Computed values

- CaCdHg6S8 [P-42m], at 8 GPa: PBE volume 24 Å³/atom
- L11 NiCu [R-3m]: PBEsol volume 11 Å³/atom
- rhombohedral LaLuO3 [R-3c, No. 167]: PBE volume 15 Å³/atom
- trigonal K2PtC2 [P-3m1, No. 164]: PET-OMAD-S (machine-learned potential) volume 23 Å³/atom
- monoclinic In2Ga2P3Bi [Cm, No. 8]: PET-OMat-S (machine-learned potential) volume 26 Å³/atom
- orthorhombic MgHgH3F [Amm2, No. 38], under an applied pressure of 8 GPa: PBEsol volume 10 Å³/atom
- tetragonal Fe2Pt3Pd3 [P-4m2, No. 115]: PET-OMat-S (machine-learned potential) volume 15 Å³/atom
- rock-salt CsF [Fm-3m, No. 225]: PBEsol+D3 volume 26 Å³/atom; vs expt.: volume = 27.11 Å³/atom (diffraction)
- monoclinic Sc2YAlN4 [Cm, No. 8]: r²SCAN+D3(BJ)-ATM volume 11 Å³/atom
- cubic LiAg2Ge [Fm-3m, No. 225]: MACE-MPA-0 (machine-learned potential) volume 17 Å³/atom; vs expt.: volume = 15.82 Å³/atom (diffraction)
- monoclinic TaTi3Si3Ge [Pm, No. 6]: PBEsol volume 15 Å³/atom
- spinel CdIn2O4 [Fd-3m], +1% uniaxial strain along [110]: CHGNet 0.3.0 (machine-learned potential) volume 15 Å³/atom; vs expt.: unstrained CdIn2O4 (Fd-3m): volume = 13.75 Å³/atom (diffraction)
- Si3Ge5 [P-43m]: PBE volume 22 Å³/atom
- LiAg2Ga [Fm-3m]: PBE volume 16 Å³/atom
- tetragonal Ba2ScTaO6 [P4/mmm, No. 123]: r2SCAN volume 14 Å³/atom
- orthorhombic TaNb3Bi4 [Pmm2, No. 25]: MS2 volume 22 Å³/atom